DFT results

B11 AuTi
functional: DFT (LDA)
formation energy from the elements: -0.48 eV per atom

Ba3P3O10Cl (space group Pca2_1)
functional: r2SCAN+rVV10
cohesion energy: 5.77 eV per atom

CaCuP2O7 (space group P21/c)
functional: r2SCAN+U
spin moment at the Cu site: 0.75 μ_B

Th3P4-type La3Te4
functional: r2SCAN+rVV10
cohesion energy: 5.11 eV per atom

NiMn (space group P4/mmm)
functional: OFR2
remark: in its own antiferromagnetic order
net spin moment: 0.00 μB per atom

antimonselite (antimony(III) selenide)
functional: HSE06+D3
remark: without LO-TO splitting
highest optical phonon frequency at Γ: 237 cm-1
observed: highest zone-centre phonon 213 cm⁻¹ (at 300 K, by Raman spectroscopy, on a single crystal)

β-magnesium molybdate (space group C2/m)
functional: PBE0
cell length a: 10.299 Å
lattice parameter b: 9.309 Å
length of lattice vector c: 7.028 Å
β: 106.67 °

alunite (KAl3S2O14H6)
functional: PBE+D3
volume: 9.4 A^3/atom
observed: volume 9.42 Å³/atom (diffraction)

hcp scandium (space group P6_3/mmc)
functional: revPBE
net spin moment: 0.43 μB per atom

perovskite OsNaO3
functional: LAK
remark: in its own antiferromagnetic order
net spin moment: 0.00 μB per atom

AuSrSi3 (space group I4mm)
functional: r2SCAN0
Debye temperature TD: 346 K
observed: Debye temperature 410 K (BaNiSn3 type, polycrystal, calorimetric, specific heat)

zinc selenite (ZnSeO3) (space group Pbca)
functional: DFT-r2SCAN
cohesion energy: 3.68 eV per atom

MgAgAs-type hafnium nickel stannide
functional: r2SCAN+D4
compression modulus: 141 GPa

rocksalt strontium monosulfide (space group Fm-3m)
functional: BEEF-vdW
remark: without LO-TO splitting
highest optical phonon frequency at Γ: 170 cm-1
observed: zone-centre TO phonon 185 cm⁻¹

indium trihydroxide (In(OH)3) (space group R-3)
functional: LAK
cell length a: 11.435 Å
length of lattice vector c: 6.920 Å

grossular garnet Al2Ca3Si3O12
functional: HSEsol
compression modulus: 176 GPa
observed: bulk modulus 167.4 GPa (single crystal, single-crystal X-ray diffraction to 7.5 GPa)

orthorhombic perovskite thulium orthoferrite
functional: DFT-PBE
remark: in its own antiferromagnetic order; 4f moments left out
net spin moment: 0.00 μB per atom

β-cadmium tellurite
functional: rVV10
formation energy from the elements: -1.24 eV per atom
observed: CdTeO3 (amorphous): formation enthalpy -618 kJ/mol, or -1.28 eV/atom

hexagonal Laves phase Os2La
functional: rVV10
net spin moment: 0.00 μB per atom

wurtzite CdSe (space group P63mc), on the r2SCAN+rVV10 structure
functional: r2SCAN+rVV10 with independent particles and HSE06's gap
ε_inf: 6.08
observed: electronic permittivity 6.1 (wurtzite, directional average)

L12 Rh3Zr (space group Pm-3m)
functional: revPBE+D3
volume: 14.8 A^3/atom
observed: volume 14.68 Å³/atom (diffraction)

ZnAl2O4 spinel (space group Fd-3m)
functional: MS2
volume: 9.4 A^3/atom
observed: volume 9.44 Å³/atom (diffraction)

TaTlS3 (space group Pnma)
functional: vdW-DF-cx
cell length a: 9.124 Å
lattice parameter b: 3.476 Å
length of lattice vector c: 14.172 Å
observed: a = 9.228, b = 3.503, c = 14.209 Å (diffraction, on the paper's own axes)

orthorhombic zinc silicon nitride (space group Pna2_1)
functional: AM05
cell length a: 5.239 Å
lattice parameter b: 6.238 Å
length of lattice vector c: 5.025 Å
observed: a = 5.246, b = 6.28, c = 5.022 Å (powder XRD, on the paper's own axes)

CoBr2 (space group P-3m1)
functional: rev-vdW-DF2
C33: 28.8 GPa
C44: 7.3 GPa
C66: 14.3 GPa

antifluorite dimagnesium plumbide
functional: vdW-DF3-opt2
sound velocity, longitudinal: 3.62 km s⁻¹
transverse elastic wave velocity: 2.14 km s⁻¹
Debye temperature TD: 235 K
observed: Debye temperature 275 K (from elastic constants, from measured elastic constants)

ZnGd2BaO5 (space group Pnma)
functional: r2SCAN+D4
formation energy from the elements: -3.14 eV per atom

2-manganese tetraphosphide
functional: DFT-PBE
formation energy from the elements: -0.39 eV per atom

HgBaSe2 (space group Pmc2_1)
functional: revTPSS
formation energy from the elements: -1.24 eV per atom

α-dimagnesium silicate
functional: HSE06+D3
calculated lowest direct bandgap: 6.91 eV
observed: band gap 7.8 eV (forsterite)

GaVNi2 (space group Fm-3m)
functional: r2SCAN-L
cell length a: 5.770 Å
observed: a = 5.806 Å (diffraction)

CsCuS6 (space group P-1), on the r2SCAN+rVV10 structure
functional: LC-ωPBE
calculated lowest direct bandgap: 6.99 eV
observed: band gap 2.2 eV